According to LDA, Ga2S2Te [I41md] has a median energy of optical transitions of 4.898 eV.

According to v2-sregTM, Fe2B [I4/mcm] has a density of states N(E) averaged over approximately EF ± 0.4 eV of 0.665 states/eV per atom, an electron spin polarization in an energy window around EF of -17.29 % and a largest local magnetic moment (spin contribution) of 1.986 Bohr magnetons. Experiment gives it an ordered moment of 1.9 μB (tetragonal CuAl2-type, for Fe).

According to HSE06, NaCuBrI [P3m1] has an effective mass of electrons of 0.27 m₀.

According to SOGGA, rock-salt InP [Fm-3m] has a formation energy from the elements of 0.0 eV/atom. In experiments on InP (F-43m), the formation enthalpy is -88.7 kJ/mol (298 K).

According to HISS+SOC, Ba2Sr2AgAuO4F2 [Cm] (2/2 SL) (remark: doubtful) has a direction-averaged hole mass mh (harmonic mean) of 3.592 m₀.

At the rVV10 level, 2H-TaS2 shows a volume per atom of 20 Å3/atom. Measurements on it find a volume of 19.18 Å³/atom (diffraction).

At the r2SCAN+D3(BJ) level, Mo3WTe2S2Se4 [Pm] (2/2 SL) shows a formation energy from the elements of -0.6 eV/atom.

According to HSE06, α-Ta2C has a density of states N(E) averaged over approximately EF ± 0.4 eV of 0.202 states/eV per atom, a shear modulus (VRH average) of 154.9 GPa, an E_VRH of 392.5 GPa, a C11 of 508.6 GPa, a C12 of 185.9 GPa and a C13 of 147.7 GPa.

According to BEEF-vdW, W2RhCo [P4/mmm] has a calculated band gap Eg of 0.0 eV.

At the PBEsol level, CsKCAs2 [Cm] (3/3 SL) shows a calculated band gap Eg of 1.3 eV.

At the PBEsol level, HfZrAl [C2/m] (2/2 SL) shows a formation energy from the elements of -0.3 eV/atom.

At the PBEsol level, Cs2AuCuTeSe [C2/m] (2 + 2 superlattice) shows a volume per atom of 39 Å3/atom.

At the PBEsol level, RaN2 [C2/c] shows a density of states N(E) averaged over approximately EF ± 0.4 eV of 0.558 states/eV per atom.

At the PBEsol level, Ni2MnFe [Pmmm] (3/3 SL) (remark: doubtful) shows a net magnetization of 1.1 μB per atom.

According to TM, HfLi2AgAuHg [Pm] (1/1 SL) has a density of states N(E) averaged over approximately EF ± 0.4 eV of 0.419 states/eV per atom.

According to PET-MAD-S 1.6 (machine-learned potential), NbVRu4Zn2 [P4/mmm] (1/1 SL) has a shear modulus (VRH average) of 83.15 GPa, an E_VRH of 218.8 GPa, a C11 of 336.5 GPa, a C12 of 161.3 GPa, a C13 of 119.8 GPa and a C33 of 311.6 GPa.